PET-MAD-S 1.6 (machine-learned potential) predicts that PdIr$_{2}$ (I4/mmm, No. 139) has a V/N of 14.4 Å3/atom.

PBEsol gives LuLaO$_{3}$ (P2$_{1}$/m, No. 11) (biaxially strained by -1% in the (001) plane) a lattice parameter along the a axis of 5.691 angstrom, a unit-cell parameter b of 3.672 angstrom, a c-axis length of 6.645 angstrom, a density of 8.655 g/cm³, a nearest-neighbor distance averaged over all atoms of 2.223 angstrom and a smallest first-neighbour distance of oxygen of 2.162 angstrom.

PBE+D3(BJ) gives NbW$_{3}$Se$_{6}$Te$_{2}$ (P3m1, No. 156) a density of 8.954 g/cm³, a nearest-neighbor distance averaged over all atoms of 2.584 angstrom, a lattice parameter along the a axis of 3.369 angstrom, a c-axis length of 25.91 angstrom and a ⟨d⟩ from the Nb site to its 6 NNs of 2.583 angstrom.

PBE gives InScYN$_{3}$ (P3m1, No. 156) (+1.5% [11-20]/[1-100] shear strain) a calculated lowest direct band-gap energy E$_{dir}$ of 2.013 eV.

When Sr2WO5 (Pna21) is measured, the band gap is 4.0 eV (powder, UV-vis diffuse reflectance). PBEsol predicts that Sr2WO5 (Pnma) has a calculated E$_{g}$ of 2.82 eV.

EAM (force field) predicts that AgNi (R-3m, No. 166) has a shear modulus (VRH average) of 37.02 GPa, a Hill Young's modulus E$_{H}$ of 101.2 GPa, an elastic constant C$_{11}$ of 189.7 GPa, an elastic constant C$_{12}$ of 100.6 GPa, an elastic constant C$_{13}$ of 90.74 GPa and an elastic constant C$_{33}$ of 200.2 GPa.

LDA predicts that zinc blende GaAs (biaxially strained by -2% in the (001) plane) has a wavenumber of the lowest-lying optical phonon at the Brillouin zone centre (negative if imaginary) of 275.6 cm⁻¹.

PBEsol gives Pt$_{3}$Ge$_{2}$ (Cmcm, No. 63) a maximum distance from Pt to its first-shell neighbors of 2.924 angstrom.

PBE gives GaInS$_{3}$ (C2/m, No. 12) (+2% (100) biaxial strain, out-of-plane dimension fixed) (remark: doubtful) a directionally averaged hole effective mass (harmonic mean) of 1.141 m_e.

optB88-vdW gives Pb$_{2}$CGe (P-4m2, No. 115) a ΔE$_{f}$ of 0.92 eV per atom.

PET-OMAD-S+D3(BJ) (machine-learned potential) gives Ga$_{4}$Te$_{2}$SeS (P3m1, No. 156) a wavenumber of the lowest-lying optical phonon at the Brillouin zone centre (negative if imaginary) of 26.20 cm⁻¹.

PBE+U predicts that Rh$_{4}$V$_{3}$CaO$_{12}$ (Im-3, No. 204) has a lattice parameter along the a axis of 7.598 angstrom.

r²SCAN predicts that Cr$_{5}$Ag$_{2}$Ge$_{4}$O$_{14}$ (P1, No. 1) has a net magnetic moment μ of 0.16 μ_B/atom.

r²SCAN gives ZrTaC2 (P4/mmm) a lattice parameter along the a axis of 3.242 angstrom, a c-axis length of 4.568 angstrom, a density of 10.25 g/cm³ and a nearest-neighbor distance averaged over all atoms of 2.284 angstrom.

When unstrained SnS2 (P-3m1) is measured, the band gap is 2.2 eV (298 K, direct). TASK predicts that berndtite (SnS$_{2}$) (P-3m1, No. 164) (biaxially strained by +1.2% in the (0001) plane) has a calculated E$_{g}$ of 1.79 eV.

SevenNet-0 (machine-learned potential) gives ordered Sn$_{0.25}$Si$_{0.75}$ (P-4m2, No. 115) (biaxially strained by -1% in the (110) plane) (remark: without LO-TO splitting) a top zone-centre optical mode of 419 cm⁻¹.